DFT results

Formula, Symmetry, System, Functional, Result, observed
ZnSnS2, Pm, -, mBJ, electron effective mass 0.38 m₀, -
Sr2HfZrO6, P4/mmm, -, DFT-r2SCAN, calculated Eg^dir 4.170 eV, -
WTeO6, P4/mmm, -, r²SCAN+rVV10, calculated Eg^dir 1.655 eV, -
cubic perovskite MoPbO3, -, at 2 gigapascals, DFT-PBEsol, lattice constant a 3.958 Å; density 9.408 g/cm³; avg. NN distance rNN 2.143 Å, MoPbO3 (Pm-3m) at ambient pressure: a = 3.999 Å (neutron powder diffraction at room temperature)
iridium cobalt zinc boride Ir9Co2Zn6B5, "Pmm2, orthorhombic", -, DFT-PBE, cell volume per atom 12.4 Å3/atom, -
B2PN, -, atomically thin sheet, DFT-r2SCAN, ionization potential 5.01 eV, -
chromium bismuth molybdenum antimonide CrBiMoSb3, "Pm, monoclinic", uniaxial strain ∥ [100]: -1.2%, MACE-MPA-0 (machine-learned potential), cell volume per atom 24.1 Å3/atom, -
intermetallic TiWRu2, "P4/mmm, tetragonal", -, DFT-PBE, formation energy from the elements -0.27 eV atom⁻¹, -
tungsten arsenide WAs, "I4_1md, tetragonal", in the TaAs lattice, DFT-PBEsol, avg. NN distance rNN 2.603 Å; mean W-site bond distance (CN = 6) 2.604 Å, -
HfWO4, Pc, -, MS2, electronic DOS in a window of about ±0.4 eV centered on the Fermi energy 0.329 states/eV per atom, -
indium gallium aluminum phosphide InGa2Al3P6, "P31m, trigonal", -, DFT-r2SCAN, density 3.396 g/cm³; avg. NN distance rNN 2.379 Å; lattice constant a 6.768 Å; c-axis lattice parameter 6.422 Å; mean P-site bond distance (CN = 4) 2.400 Å, -
matlockite PbFCl, -, (001) plane strained biaxially by +1.5%, RPBE, electron effective mass 0.47 m₀, -